Simulation summary

Compound & Symmetry & Case & Theory & Calculated band gap [eV] & experimental value \\
\hline
LiBaP & P$\bar{6}$m2, no. 187 & on the lattice of LiBaAs & rSCAN & 1.02 & - \\
YGa$_{2}$AlN$_{4}$ & Pm, no. 6 & - & AM05 & 1.36 & - \\
ordered Hf$_{0.5}$Zr$_{0.5}$O$_{2}$ & C2/m, no. 12 & - & DFT (PBE) & 4.62 & - \\
SnGe5Si2 & P3m1 & -1% uniaxial strain along [0001] & r2SCAN meta-GGA & 0.00 & - \\
Li$_{4}$TiCO$_{6}$ & C2, no. 5 & -2% biaxial strain in the (001) plane & HSE06 hybrid DFT & 6.22 & - \\
1T-HfSe2 & P-3m1 & - & HSE06 hybrid DFT & 0.91 & band gap = 1.22 eV (CdI2-type layered hexagonal, single crystal, 300 K, optical absorption) \\
ordered Mg$_{0.375}$Zn$_{0.625}$O & P3m1, no. 156 & +1% uniaxial strain along [1-100] & HSE06@PBE & 2.90 & - \\
Nb3CN2 & C2/m & +3.6% uniaxial strain along [001] & r2SCAN meta-GGA & 0.00 & - \\
GaB$_{5}$N$_{3}$As$_{3}$ & P$\bar{6}$m2, no. 187 & - & HSE06@PBE & 0.71 & - \\
Ti$_{4}$Pt$_{3}$NiGe$_{4}$ & R3m, no. 160 & - & DFT-LDA & 0.82 & - \\
BaSrHgBi$_{2}$ & P3m1, no. 156 & - & LAK & 0.00 & - \\
open-framework Si (Si24) & - & - & HSE06@PBE & 1.06 & band gap = 1.29 eV (powder, optical absorption edge) \\
Ba2CoSi2O7 & P-421m & +4.5% shear strain between [110] and [001] & DFT (PBE) & 0.99 & - \\
LuTlPI & R3m & -2.4% biaxial strain in the (0001) plane & PBE+D3(BJ) & 1.77 & - \\
HfZrMn4 & P63mc & no spin & RPBE & 0.00 & - \\
MnAu2 & I4/mmm & -3% biaxial strain in the (001) plane & DFT (PBE) & 0.00 & - \\